Simulation summary

Task: estimate the DFT-PBE result for a (110) slab of chalcopyrite CuGaTe2 (6.5 Å thin film).
Answer: CBM depth below vacuum 4.41 eV

Task: estimate the HSEsol result for Pb2STe in R-3m.
Answer: calculated minimum direct band gap 0.964 eV

Task: estimate the DFT-PBEsol result for Ge9Si25P2 in Cm (two widely spaced dopants).
Answer: defect–defect interaction energy (negative if attractive) -0.036 eV

Task: estimate the PBE+D3 result for a (110) slab of SiSe2 in I-42d (12.1 Å thin film).
Answer: calculated minimum direct band gap 1.921 eV

Task: estimate the PET-OMat-S (machine-learned potential) result for Cu3Au-type ZrIr3.
Answer: volume per atom 15.7 Å3/atom
In the lab, it shows a volume of 15.33 Å³/atom (diffraction).

Task: estimate the HSE03 result for wurtzite SiGe in P6_3mc.
Answer: calculated VBM–CBM gap 0.78 eV
As measured, Si0.5Ge0.5 (alloy, amorphous) has an optical gap of 1.45 eV (film, hydrogenated a-Si,Ge:H, about 50 at.% Ge, glow discharge, Tauc plot).

Task: estimate the DFT-PBE result for a (010) slab of PtPdCu2 in C2/m (6.8 Å thin film).
Answer: DOS within ~0.2 eV of E_F 0.659 states/eV per atom

Q: What does HSE06@PBE give for the (110) surface of CsCl-type CsBr in Pm-3m (15.0 Å film)?
A: The E_vac − E_VBM is 6.05 eV.
Measurements on CsBr (Pm-3m) find an ionisation energy of 7.29 eV (photoelectric threshold).

Q: What does DFT-PBEsol give for Cd-site Mn (Mn(Cd)) in zinc-blende CdSe (1 of 16 replaced)?
A: The lattice parameter a is 6.073 Å, the ⟨d⟩ from the doped site to its 4 NNs is 2.503 Å and the change in cell volume per atom is -1.076 %.

Task: estimate the DFT-PBEsol result for In2AlGaS3Se in Pm.
Answer: K_0 34 GPa

Task: estimate the WC result for a (10-10) slab of hexagonal ZnSe (10.3 Å thin film).
Answer: E_vac − E_VBM 5.69 eV
As measured, ZnSe (F-43m) has an ionisation energy of 6.76 eV.

Task: estimate the PBE+D3(BJ) result for a neutral missing Pt atom (v(Pt)) in 1T-PtSe2 (27-atom simulation cell, -2% equibiaxial strain parallel to (0001)).
Answer: average outward breathing displacement of the defect's nearest neighbours 0.059 Å and maximum change in position of a host atom 0.383 Å

Task: estimate the DFT-PBE result for a (001) slab of Zr in Fm-3m (4.5 Å thin film).
Answer: E_vac − E_F 3.99 eV
Experimentally, Zr (P63/mmc) has a work function of 4.12 eV (thermionic emission).

Q: What does DFT-PBE give for a neutral Co-on-Ga antisite (12-fold site) in YCoGa5 in P4/mmm (28-atom cell)?
A: The average outward breathing displacement of the defect's nearest neighbours is -0.089 Å and the maximum change in position of a host atom is 0.155 Å.

Q: What does DFT (r2SCAN) give for HfSe in P-6m2?
A: The DOS within ~0.2 eV of E_F is 0.075 states/eV per atom.

Task: estimate the DFT-PBEsol result for a (11-20) slab of Zn5Se4Te in R3m (8.0 Å thin film).
Answer: E_vac − E_VBM 5.60 eV

Task: estimate the DFT (r2SCAN) result for Sc2AlInN4 in Pmmm.
Answer: effective mass of electrons 0.33 m₀

Task: estimate the DFT-PBEsol result for a (010) slab of MoFeAl6 in C2/m (9.1 Å thin film) (remark: doubtful).
Answer: E_vac − E_F 4.45 eV

Q: What does PET-OMAD-S (machine-learned potential) give for wurtzite BP in P6_3mc?
A: The volume per atom is 11.6 Å3/atom.
In the lab, BP (F-43m) shows a volume of 11.68 Å³/atom (diffraction).

Task: estimate the DFT (LDA) result for a neutral missing Se atom (v(Se)) (site 1 of 2) in Pt3S2Se4 in C2/m (27-atom cell, μ_i = μ_i(pure element)) (remark: doubtful: it includes the strain energy of another functional's geometry).
Answer: E_f 2.30 eV

Task: estimate the DFT-PBEsol result for a (010) slab of ZnGeN2 in P2_1/c (15.9 Å thin film).
Answer: E_vac − E_VBM 5.87 eV

Q: What does DFT (LDA) give for a (001) film of Si (about 10 Å thick, with Ge for the outermost Si)?
A: The E_vac − E_F is 4.41 eV.

Q: What does DFT-PBEsol give for Li-site Ni (Ni(Li)) (6-fold site) in alpha-Li3N (1 of 24 replaced)?
A: The substitutional energy is 1.63 eV.

Task: estimate the DFT (r2SCAN) result for a neutral Ge vacancy (site 2 of 2) in Si4CGe3 in Amm2 (32-atom cell, from the pure elements) (remark: doubtful: it includes the strain energy of another functional's geometry).
Answer: E_f 1.11 eV